compound	symmetry	case	method	remark	result	measured
ZrSiC$_2$(11$\bar{2}$0)	P3m1, No. 156	6.6-Å-thick slab	PBEsol	-	CBM depth below vacuum 3.70 eV	-
ZrTi$_3$O$_8$	C2/m, No. 12	-	PBE	-	unit-cell parameter a 9.386 Å; b lattice parameter 6.103 Å; lattice constant c 4.717 Å; density ρ 4.460 g/cm3; mean distance to the closest neighbouring atom 1.977 Å; β angle of the conventional unit cell 90.54 °	-
ScGaO$_3$(0 0 1)	Pnma, No. 62	10.0-Å-thick slab	LDA	-	VBM depth below vacuum 6.76 eV	-
Al$_2$SiO$_5$(0 0 1)	Cmcm, No. 63	13.6-Å-thick slab	PBE	doubtful: it includes the strain energy of another functional's geometry	surface energy per unit area 1.46 J m⁻²	-
HfTaSe4	P2/m	-	PBE+D3(BJ)	-	mean spacing of neighbouring layers 6.078 Å	-
L10 NiPd(1 1 0)	-	9.6-Å-thick slab	PBE	-	electron work function 4.97 eV	-
M-YTaO4	C2/c	-	HSE06	-	computed largest energy gap near the Fermi level 5.743 eV; computed HOMO-LUMO energy gap ΔE$_{HL}$ 5.743 eV	band gap 5.0 eV (transmittance)
rutile HfO2	P42/mnm	-	PBEsol	-	computed lowest direct bandgap 3.751 eV	HfO2 (phase not stated): smallest direct gap 5.9 eV
Ge$_3$Si$_3$N$_8$	P$\bar{6}$, No. 174	neutral missing N atom ($\mathrm{v_{N}}$) (next to 3 Si), periodic cell with 28 atoms	PBEsol	-	total spin moment per cell 0.993 μ_B; max. atomic spin moment m$_s$ 0.095 μ_B	-
GeSi$_2$O$_6$	C2, No. 5	neutral missing Ge atom ($\mathrm{v_{Ge}}$), relative to the pure elements, supercell of 36 atoms	PBEsol	-	formation enthalpy 12.93 eV	-
Hf$_2$CN(11$\bar{2}$0)	R$\bar{3}$m, No. 166	8.1-Å-thick slab	r2SCAN	-	mean distance to the closest neighbouring atom 2.175 Å; z$_{max}$ − z$_{min}$ of the slab's atomic positions 6.464 Å; shortest nearest-neighbor distance 2.078 Å	-
GeSi$_5$N$_8$	R$\bar{3}$m, No. 166	-	TPSS	-	computed largest energy gap near the Fermi level 2.461 eV; computed HOMO-LUMO energy gap ΔE$_{HL}$ 2.461 eV	-
Si$_2$N$_2$O	-	(010) thin film, ~8 Å thick	PBEsol	-	VBM depth below vacuum 6.58 eV	-
InSbSeTe$_2$	R3m, No. 160	ultrathin sheet, number of layers: 2	rev-vdW-DF2	doubtful	VBM depth below vacuum 4.66 eV	-
GaAl$_5$As$_5$P	Pmm2, No. 25	-	LDA	doubtful	electron effective mass m* 0.37 m_e	-
BaNa2S2	P-3m1	-	r2SCAN	-	unit-cell parameter a 4.571 Å; lattice constant c 7.451 Å; density ρ 3.047 g/cm3; mean distance to the closest neighbouring atom 2.891 Å; shortest nearest-neighbor distance 2.811 Å	-
TiHfCN	R3m	neutral N vacancy (next to 3 Hf and 3 Ti), 32-atom cell, from the pure elements	PBEsol	-	formation enthalpy 3.19 eV	-
Bi$_4$SeS$_5$	Pm, No. 6	ultrathin sheet, number of layers: 3	PET-OMAD-S+D3(BJ) (machine-learned potential)	-	cleavage energy 0.57 J m⁻²	-
P$_2$S$_3$	P$\bar{1}$, No. 2	-	GLLB-SC	-	m$_h$* (harmonic average over directions) 1.050 m_e	-
Janus SnSSe	P3m1, No. 156	ultrathin sheet, number of layers: 4	revTPSS	doubtful	VBM depth below vacuum 5.62 eV	-
Na$_2$O	Fm$\bar{3}$m, No. 225	neutral missing Na atom ($\mathrm{v_{Na}}$), 48-atom supercell, O-rich conditions	r2SCAN	-	formation enthalpy 0.68 eV	-
CaBe2Ge2-type ThNi$_2$P$_2$(1 0 0)	-	6.1-Å-thick slab	MACE-MPA-0 (machine-learned potential)	-	surface energy per unit area 1.18 J m⁻²	-
Zr$_3$Ti$_5$N$_4$	Amm2, No. 38	-	PET-OMat-S (machine-learned potential)	-	bulk modulus K 183 GPa	-
Au$_2$As$_2$P	C2/m, No. 12	-	PBEsol	-	formation energy per atom 0.05 eV per atom	-
α-LiBi	-	-	PBEsol	-	unit-cell parameter a 3.332 Å; lattice constant c 4.140 Å; density ρ 7.800 g/cm3; mean distance to the closest neighbouring atom 3.136 Å; shortest nearest-neighbor distance 3.136 Å	a = 4.75 Å (L1_0, face-centred tetragonal cell), density 7.43 g/cm³ (tetragonal, X-ray)
MgCuAl$_2$(0 1 0)	Cmcm, No. 63	13.8-Å-thick slab	PBE+D4	doubtful: it includes the strain energy of another functional's geometry	surface energy per unit area 1.31 J m⁻²	-
Bi2BrI5	Cm	-	PBE+D3(BJ)	-	unit-cell parameter a 7.503 Å; b lattice parameter 12.84 Å; lattice constant c 6.871 Å	-
GeSiCSn	R3m	(11-20) surface, 5.6 Å film	SevenNet-l3i5 (machine-learned potential)	-	surface energy per unit area 0.93 J m⁻²	-
TaWN$_2$(1 0 0)	Pmn2$_1$, No. 31	9.2-Å-thick slab	WC	doubtful: it includes the strain energy of another functional's geometry	surface energy per unit area 1.67 J m⁻²	-
W$_3$S$_5$Se	Cm, No. 8	ultrathin sheet, number of layers: 2	HSE06@PBE	doubtful	VBM depth below vacuum 5.11 eV	-
CaAg	Cmcm	(010) surface, 17.1 Å film	r2SCAN	doubtful	density of states within about 0.2 eV of the Fermi energy 0.635 states/eV per atom	-
rutile ZnF$_2$	-	substitutional Au on the Zn site ($\mathrm{Au_{Zn}}$), 1/8 substitution	r²SCAN+rVV10	doubtful: it includes the strain energy of another functional's geometry	substitution energy E$_{sub}$ 5.65 eV	-